We ran GGA-PBEsol on In$_2$Al$_8$P$_5$SbAs$_4$ (space group Cm) and found that its effective mass of electrons is 0.35 mₑ.
We ran SevenNet-0 (machine-learned potential) on LiCuGa$_2$S$_4$ (space group Fmm2) and found that its mean atomic volume is 19.5 Å3/atom.
We ran GGA-PBE on a substitutional Ge impurity at the Fe site (Ge$_\text{Fe}$) (site 2 of 2) in SrFe$_2$P$_4$O$_{14}$ (space group P$\bar{1}$) (1 of 4 replaced) (remark: not the ground state) and found that its M$_{tot}$ per cell is 14 μ_B and its largest on-site spin moment is 3.791 μ_B.
We ran LDA on a sheet of WMoTe4 (space group Pmmn) (1 layer) and found that its cleavage energy is 0.34 J/m².
We ran GGA-PBE on a neutral Al vacancy in GaAlN2 (space group P3m1) (36-atom cell) and found that its M$_{tot}$ per cell is 3 μ_B and its largest on-site spin moment is 0.480 μ_B.
When a substitutional Ta impurity at the Ti site (Ta$_\text{Ti}$) in TiNbGe$_4$ (space group F222) (25% Ta doping) is calculated with WC, the density of states N(E) averaged over approximately E$_F$ ± 0.4 eV is 0.374 states/eV per atom.
We ran LDA on MgHgCd$_2$Te$_4$ (space group I$\bar{4}$) and found that its bulk modulus B$_0$ is 46 GPa.
When InGaSeTe (space group P1) is calculated with PBE+D3(BJ), the cell length a is 4.038 Å, the b lattice parameter is 7.053 Å and the unit cell dimension c is 8.902 Å.
When a substitutional P impurity at the S site (P$_\text{S}$) (next to 3 W) in TaWS$_2$Se$_2$ (space group P3m1) (1 of 8 replaced) is calculated with PBE+D3(BJ), the cell length a is 3.301 Å, the unit cell dimension c is 12.23 Å, the average bond length at the dopant site (3 nearest neighbors) is 2.420 Å and the change in cell volume per atom is -0.304 %.
We ran PBE0@PBE on an atomically thin sheet of 4H-tin(IV) sulfide (space group P6$_3$mc) (4-layer stack) and found that its theoretical energy band gap is 2.73 eV. In the lab, bulk SnS2 (4-layer polytype, P63mc) shows a band gap of 2.22 eV (optical absorption).
When ZrO2 (space group P42/nmc) is calculated with PW91 (remark: doubtful: it includes the strain energy of another functional's geometry), the formation energy per atom is -3.50 eV per atom. When ZrO2 (phase not stated) is measured, the formation enthalpy is -1101.3 kJ/mol (298 K).
We ran GGA-PBEsol on the (010) surface of SnGe4Si (space group Imm2) (4.1 Å film, hydrogen-capped) and found that its VBM depth below vacuum is 4.71 eV.
When TiNbO$_4$ (space group I$\bar{4}$m2) is calculated with GGA-PBEsol, the mean atomic volume is 12.1 Å3/atom.
When Bi$_4$S$_3$Se$_3$ (space group Pm) is calculated with LDA, the theoretical direct gap E$_g$,dir is 1.021 eV.
We ran r²SCAN on Hg7SeSTe5 (space group Cm, no. 8) (remark: doubtful) and found that its formation energy per atom is -0.19 eV per atom.
We ran GGA-PBE on Li$_4$AgCl$_5$ (space group I4/mmm) and found that its elastic Debye temperature θ$_D$ is 279.8 K.
When a substitutional Ga impurity at the Ge site (Ga$_\text{Ge}$) in GeSi$_3$C$_3$Sn (space group P3m1) (1 of 4 replaced) is calculated with GGA-PBE (remark: doubtful), the density of states N(E) averaged over approximately E$_F$ ± 0.4 eV is 0.137 states/eV per atom.
When Cd$_2$P$_3$I (space group C2/c) is calculated with PET-OMAD-S (machine-learned potential), the mean atomic volume is 23.3 Å3/atom. Measurements on Cd2P3I (Cc) find a volume of 23.74 Å³/atom (diffraction).
When neutral interstitial W (W$_\text{i}$) in NbW$_2$MoS$_8$ (space group P$\bar{6}$m2) (36-atom supercell) is calculated with r²SCAN+rVV10 (remark: doubtful: the cells may differ in a second way, such as a distortion that only some of them made, so their differences needn't come from the stated change), the largest host-atom relaxation distance is 1.429 Å.
We ran r²SCAN on Hf$_2$ZrTiN$_4$ (space group C2/m) and found that its density of states N(E) averaged over approximately E$_F$ ± 0.2 eV is 0.361 states/eV per atom.
We ran PET-OMAD-S (machine-learned potential) on the Cs$_5$ClBr$_4$ (100) surface (space group I4/m) (22.6 Å thick film) and found that its γ$_{surf}$ is 0.11 J/m².
We ran GGA-PBEsol on the (11$\bar{2}$0) surface plane of silver aluminum disulfide (AgAlS$_2$) (space group P3m1) (8.7 Å thick film) and found that its VBM depth below vacuum is 5.83 eV.
When the (11-20) surface of ZnHgSTe (space group P3m1) (4.3 Å film) is calculated with GGA-PBE, the γ$_{surf}$ is 0.11 J/m².
We ran PET-OMAD-S (machine-learned potential) on NaLiSrGeS4 (space group I-4) and found that its formation energy per atom is -1.23 eV per atom.